Calculated properties

crystal  space group  system  functional  mean atomic volume [Å³/atom]  measured
chloranil (C6Cl4O2)  -  -  r2SCAN+D3(BJ)  17  volume 16.71 Å³/atom (123 K, diffraction)
In4GaSb5  I-4  -  r2SCAN meta-GGA  34  -
NbW  Cmmm  -  DFT (PBEsol)  16  -
Al2In2NSb3  Pmm2  -  PET-OMat-S (machine-learned potential)  27  -
Pb3STeSe  C2/m  under biaxial strain of +2.4% in the (100) plane  r2SCAN meta-GGA  31  -
AgAuF5  P-1  -  r2SCAN meta-GGA  15  -
C10H4Cl2N2S  P-1  under an applied pressure of 3 GPa  r2SCAN+D3(BJ)  11  C10H4Cl2N2S (P-1) at ambient pressure: volume 13.25 Å³/atom (299 K, diffraction)
Sn2CuNi8Pd  P3m1  -  HSE06 hybrid DFT  12  -
InZn2As2  I4/mmm  -  DFT (PBEsol)  20  -
Hf2FeCu3Al2  P3m1  -  r2SCAN+rVV10  15  -
PdLaO4  P-1  -  DFT (PBEsol)  14  -
SrCu4Sn2  I4/mcm  -1.2% biaxial strain in the (001) plane  PET-MAD-S 1.6 (machine-learned potential)  18  -
SnCaSr2O  P4/mmm  -  DFT (PBEsol)  25  -
In2ZnNb3  P4/mmm  -  PET-OMAD-S (machine-learned potential)  18  -
rock-salt CdS  Fm-3m  -  MACE-MPA-0 (machine-learned potential)  21  CdS (F-43m): volume 24.81 Å³/atom (diffraction)
Sn6CuPd  P-1  -  DFT (PBEsol)  23  -
Sb4Te2S  R-3m  -  rVV10  32  -
Pt10GaPb  Pmmm  -  r2SCAN meta-GGA  16  -
Li3ClI2  Imm2  -  PBEsol+D3(BJ)  27  -
Cu6Ni2Co3Rh  I4/mmm  -  r2SCAN meta-GGA  12  -
Mg2HfAsO6  R3  -  DFT (PBEsol)  11  -
Li2MnSiSe4  I-42m  +0.75% biaxial strain in the (001) plane  HSE06 hybrid DFT  23  -
Ag4SiGeS6  Cm  under an applied pressure of 2 GPa  r2SCAN meta-GGA  21  -
Mn4SSe2Te  Pmm2  at 2 GPa  r2SCAN meta-GGA  26  -